With HSE06 hybrid DFT, we obtain for AgLa2NaTe4 (No. 10) (remark: without LO-TO splitting) a highest Γ-point phonon frequency of 161 cm-1.
With DFT (PBEsol), we obtain for Ag2Pt5Pd (No. 71) (+1.6% [001] uniaxial strain, lateral dimensions fixed) (remark: without LO-TO splitting) a highest Γ-point phonon frequency of 214 cm-1.
With r2SCAN meta-GGA, we obtain for Ni2Pt3 (No. 12) (keeping the Rh3Ni2 lattice) (remark: without LO-TO splitting) a highest Γ-point phonon frequency of 265 cm-1.
With r2SCAN meta-GGA, we obtain for Al2AgCuCo4 (No. 65) (ε_biax = +3% in the (001) plane) (remark: without LO-TO splitting) a highest Γ-point phonon frequency of 324 cm-1.
Measurements on unstrained BAs (zinc blende, F-43m) find a highest zone-centre phonon of 698 cm⁻¹ (single crystal, 294 K, Raman spectroscopy). With HISS, we obtain for zinc-blende BAs (+3% [001] uniaxial strain, lateral dimensions fixed) (remark: without LO-TO splitting) a highest Γ-point phonon frequency of 722 cm-1.
With DFT (PBEsol), we obtain for ordered Hf0.5Ti0.5B2 (No. 71) (remark: without LO-TO splitting) a highest Γ-point phonon frequency of 867 cm-1.
Calculations on PbHgS2 (No. 8) with DFT (PBEsol) (remark: without LO-TO splitting) yield a highest Γ-point phonon frequency of 285 cm-1.
With DFT (PBEsol), we obtain for AlGa3N2P2 (No. 35) (remark: doubtful: differences from other cells or methods may come from unequal k-meshes, smearings or other settings; without LO-TO splitting) a highest Γ-point phonon frequency of 548 cm-1.
With HSE06 hybrid DFT, we obtain for W2Nb3 (No. 139) (remark: without LO-TO splitting) a highest Γ-point phonon frequency of 253 cm-1.
Calculations on Co3Si (No. 221) (ε_biax = +0.75% in the (111) plane) with SevenNet-l3i5 (machine-learned potential) (remark: without LO-TO splitting) yield a highest Γ-point phonon frequency of 292 cm-1.
With PET-OMat-S (machine-learned potential), we obtain for Ti6N (No. 162) (remark: without LO-TO splitting) a highest Γ-point phonon frequency of 544 cm-1.
Calculations on Ru2LaSi2N (No. 139) (-1.5% axial strain in the [110] direction) with HSE06 hybrid DFT (remark: without LO-TO splitting) yield a highest Γ-point phonon frequency of 976 cm-1.
Calculations on AlAu2 (No. 12) with HSE06 hybrid DFT (remark: without LO-TO splitting) yield a highest Γ-point phonon frequency of 287 cm-1.
Calculations on Cu3Ru2 (No. 139) with r2SCAN meta-GGA (remark: without LO-TO splitting) yield a highest Γ-point phonon frequency of 244 cm-1.
Calculations on PtRhRuV (No. 47) with PET-OMat-S (machine-learned potential) (remark: without LO-TO splitting) yield a highest Γ-point phonon frequency of 218 cm-1.
With r2SCAN meta-GGA, we obtain for Ir3Cr (No. 221) (ε_biax = +0.75% in the (110) plane) (remark: without LO-TO splitting) a highest Γ-point phonon frequency of 200 cm-1.
Calculations on SrHOBr (No. 186) with DFT (PBEsol) (remark: without LO-TO splitting) yield a highest Γ-point phonon frequency of 3597 cm-1.
With MACE-MPA-0 (machine-learned potential), we obtain for ordered NbGa0.5Al1.5 (No. 166) (at p = 3 GPa) (remark: without LO-TO splitting) a highest Γ-point phonon frequency of 546 cm-1.
With r2SCAN meta-GGA, we obtain for MgScAgNi (F-43m) (remark: without LO-TO splitting) a highest Γ-point phonon frequency of 270 cm-1.
Calculations on CdSr2S3 (No. 71) with DFT (PBEsol) (remark: without LO-TO splitting) yield a highest Γ-point phonon frequency of 257 cm-1.
Calculations on SbAsN6 (No. 146) (+1.5% axial strain in the [11-20] direction) with DFT (PBEsol) (remark: without LO-TO splitting) yield a highest Γ-point phonon frequency of 916 cm-1.
With SevenNet-l3i5 (machine-learned potential), we obtain for W3VCN3 (No. 156) (remark: without LO-TO splitting) a highest Γ-point phonon frequency of 750 cm-1.
Calculations on InRh2Fe (No. 123) (at p = 12 GPa) with SevenNet-l3i5 (machine-learned potential) (remark: without LO-TO splitting) yield a highest Γ-point phonon frequency of 227 cm-1.
With r2SCAN meta-GGA, we obtain for TiW2Ta (No. 44) (keeping the TaW2Mo lattice) (remark: without LO-TO splitting) a highest Γ-point phonon frequency of 271 cm-1.